## BC2N (Pmm2, no. 25), neutral nitrogen on the boron site, 32-atom cell, from the pure elements
PET-OMat-S (machine-learned potential) results
formation energy: 5.66 eV

## C2Si (P3m1), (11-20) surface, 7.4 Å film
non-SCC DFTB (tight binding) results
surface energy: 2.11 J/m2

## Sn7ZnO8 (Cm, no. 8), isolated sheet, 2 layers
PBE+D3(BJ) results
cleavage energy: 0.52 J/m2

## Nb2W2SSe7 (Pm, no. 6)
PBE+D3(BJ) results
remark: doubtful
density of states within about 0.4 eV of the Fermi level: 0.391 states/eV per atom

## Ca4SiGe (P4/mmm), P substituting for Ge, 1 in 4
SevenNet-0 (machine-learned potential) results
substitution energy: -1.15 eV

## CdI2-type NiTe2
PBE results
volume: 23.2 Å³/atom
experimental value: volume = 22.94 Å³/atom (diffraction)

## Na14Mn2O9 (P-3, no. 147), neutral missing oxygen atom (site 2 of 3), 25-atom cell
r2SCAN results
net spin moment of the cell: 10 μB
largest spin moment on one atom: 4.334 μB

## Ga2SeS (R3m), sheet, 1 layer
HSE06@PBE results
remark: doubtful
electron affinity: 3.62 eV